Calculated properties

formula  symmetry  case  functional  result  expt.
BaThS6  Pm-3, No. 200  start: r²SCAN  GW (G0W0 from r2SCAN)  calculated band gap 2.15 eV  -
LaAsO3  P2_1/m, No. 11  -  HSE06 hybrid DFT  calculated smallest direct gap 3.98 eV  -
BaTl4SnPo4  R-3m, No. 166  -  r2SCAN+rVV10  net magnetic moment μ 0.00 μB/atom  -
TiGa  I4_1/amd, No. 141  -  r2SCAN meta-GGA  heat of formation -0.49 eV atom⁻¹  -
K3Ni8As6  C2/m, No. 12  -  the learned potential PET-OMATPES, at its own relaxed structure and not DFT's  MLIP-relaxed volume 18.49 Å3/atom; ΔE_f (MLIP-only relaxation) -0.394 eV atom⁻¹; energy above the convex hull after relaxation with a machine-learned potential alone 23 meV/atom  -
Ca4Cu2Mn9O24  Cm, No. 8  -  r2SCAN meta-GGA  heat of formation -2.21 eV atom⁻¹  -
YNiO3  R-3, No. 148  -  r2SCAN+U  net magnetic moment μ 0.20 μB/atom  -
RbTl4Br5  Immm, No. 71  -  rev-vdW-DF2  crystallographic density D_x 5.78 g/cm^3; E_hull (compound itself excluded from the hull) 3 meV/atom  -
MnGeF6  R-3  -  DFT (PBEsol)  crystallographic density D_x 3.79 g/cm^3  -
Fe3Sb  P63/mmc  -  DFT (PBE)  mean atomic volume 14.3 Å3/atom  -
Hf7O8N4  P1, No. 1  gap: HSE06, wavelength: 589, thickness: 500  r2SCAN+rVV10 with independent particles and HSE06's gap, at long wavelengths  static refractive index in the independent-particle approximation 2.30; Δn(ω→0) in the IPA 0.030  -
cubic perovskite LiBaF3  -  -  diffusion Monte Carlo on cohesion (with LDA's fixed nodes)  DMC cohesive energy 5.04 eV atom⁻¹  -
LiCeSn  P6_3mc, No. 186  -  r2SCAN meta-GGA  mean atomic volume 26.4 Å3/atom  LiCeSn (F-43m): volume 26.97 Å³/atom (diffraction)
Li2LaGaSe4  I-42m  -  DFT (PBE)  heat of formation -1.30 eV atom⁻¹  -
Pb7S2Br10  Pm  -  r2SCAN+rVV10  net magnetic moment μ 0.00 μB/atom  -
Ba2ThTe4  Cmmm, No. 65  -  r2SCAN+rVV10  calculated band gap 1.98 eV  -